According to DFT (r2SCAN), Sr2PdAgN [P4/mmm, no. 123] has a reflection dip wavelength λ_dip of 650 nm and a R at the reflectance dip of 40 %.

At the r²SCAN+U level, HgFeNpO6 [P42nm] shows an effective mass of holes in the a–b plane of 5.6 m₀ and a hole effective mass along the c axis of 1.5 m₀.

According to DFT (r2SCAN), Sc3Ag3Ge2Si [P-62m] has an Im ε_inter at ħω = 0.5 eV of 14, an Im ε_inter at ħω = 0.75 eV of 22, an Im ε_inter at ħω = 1 eV of 29, an Im ε_inter at ħω = 1.25 eV of 28, an Im ε_inter at ħω = 1.5 eV of 22 and an Im ε_inter at ħω = 2 eV of 19.

At the DFT (r2SCAN) level, La2Rh3PdGe4 [P-4m2] shows an EFG tensor eigenvalue V_zz for La of 3.97 ×10²¹ V/m², an electric field gradient asymmetry η at the lanthanum nucleus of 0.37, a size of the La NMR quadrupolar coupling C_Q of 19.8 MHz, a highest La NQR frequency of 4.18 MHz, an EFG tensor eigenvalue V_zz for Pd of 5.57 ×10²¹ V/m² and an electric field gradient asymmetry η at the palladium nucleus of 0.00.

At the hybrid DFT (HSE06) level, NaLiRhCl6 [P-31c, no. 163] shows a calculated band gap of 0.84 eV.

According to r²SCAN+U, BaCoV2O8 [P-3, no. 147] has an effective mass of holes in the a–b plane of 5.1 m₀ and a hole effective mass along the c axis of 7.8 m₀.

At the r²SCAN+U level, In2TiF6 [P-3m1, no. 164] shows an E_hull of 41 meV per atom and a density of 4.48 g cm⁻³.

At the DFT (r2SCAN) level, SrZn3Ti4O12 [Im-3, no. 204] shows a shear modulus of 116 GPa, a Young's modulus (Y) of 297 GPa, a transverse contraction ratio of 0.27, a density of 5.32 g cm⁻³, a hydrostatic bulk modulus of 219 GPa and an A_U of 0.11.

According to r²SCAN+rVV10, C4H3N5O3 [P21/c] has a hole effective mass along [010] of 1.5 m₀, an effective hole mass 19° away from the [10−1] direction of 5.4 m₀ and an effective hole mass 13° away from the [101] direction of 17 m₀.

At the DFT (r2SCAN) level, YPd4Sn [Pbam, no. 55] shows a hyperbolic spectral bandwidth Δ(ħω) of 0.00 eV and an absorptive part ε_2 of the interband dielectric function averaged from 800 to 2500 nm of 40.

According to DFT (r2SCAN), Mg2Ir12Si7 [P-6, no. 174] has a cell volume per atom of 14.6 Å³ per atom.

At the DFT (r2SCAN) level, Mg2Rh5GaP2 [P4/mbm] shows an Im ε_inter at ħω = 3 eV of 11 and an Im ε_inter at ħω = 5 eV of 8.6.

At the r²SCAN+U level, Li6CrBr8 [I4/mmm, no. 139] shows a cell volume per atom of 22.1 Å³ per atom.

At the hybrid DFT (HSE06) level, CsPuP2S7 [P21/c] shows a calculated direct band gap of 3.19 eV.

According to DFT (r2SCAN), Co2NiInN [P4/mmm, no. 123] has an Im ε_inter at ħω = 3 eV of 12 and an Im ε_inter at ħω = 5 eV of 15.

According to DFT (r2SCAN), Ca2Au3In4 [Pnma, no. 62] has a cell volume per atom of 23.4 Å³ per atom. When Ca2Au3In4 (Pnma) is measured, the volume is 22.93 Å³/atom (diffraction).

According to DFT (r2SCAN), Sc5NpN6 [C2/m, no. 12] has a mean net atomic charge of Sc from Bader analysis of 1.84 e, a mean net atomic charge of Np from Bader analysis of 1.98 e and a mean net atomic charge of N from Bader analysis of -1.86 e.

According to r²SCAN+U, Tutton salt Rb2Mn(SO4)2·6H2O has a single-crystal elastic constant C44 of 9.4 GPa, a single-crystal elastic constant C55 of 13.3 GPa, a single-crystal elastic constant C66 of 6.6 GPa, a single-crystal elastic constant C15 of -6.0 GPa, a single-crystal elastic constant C25 of 0.8 GPa and a single-crystal elastic constant C35 of -3.6 GPa.

According to r²SCAN+rVV10, B3N3Cl6 [R3, no. 146] has a 2p-projected electron count per B site in the occupied bands of 1.3, a normalized first moment of the occupied B 2p projected density of states about the VBM of -4.85 eV, a 2p-projected electron count per N site in the occupied bands of 3.7, a normalized first moment of the occupied N 2p projected density of states about the VBM of -5.20 eV, a 3p-projected electron count per Cl site in the occupied bands of 5.0 and a normalized first moment of the occupied Cl 3p projected density of states about the VBM of -2.73 eV.

According to DFT (r2SCAN), Y2Au4ZnIn [P4/mmm, no. 123] has a 5s-projected electron count per In site in the occupied bands of 1.3, a band center ε_5s − E_F of occupied In states of -5.91 eV, a 5p-projected electron count per In site in the occupied bands of 2.5 and a band center ε_5p − E_F of occupied In states of -3.12 eV.

According to DFT (r2SCAN), Nb3Se4 [C2/m, no. 12] has a mean net atomic charge of Nb from Bader analysis of 1.30 e and a mean net atomic charge of Se from Bader analysis of -0.97 e.

According to r²SCAN+U, Ni3Mn3Te2O16 [Cm, no. 8] has a single-crystal elastic constant C46 of 1.8 GPa.

According to DFT (r2SCAN), ZrGa [Cmcm] has a Zr 4d partial density of states at the Fermi level per eV per Zr atom of 0.91, a Ga 4s partial density of states at the Fermi level per eV per Ga atom of 0.004 and a Ga 4p partial density of states at the Fermi level per eV per Ga atom of 0.13.

According to hybrid DFT (HSE06), AcSiS3 [P21/c] has a calculated band gap of 3.65 eV.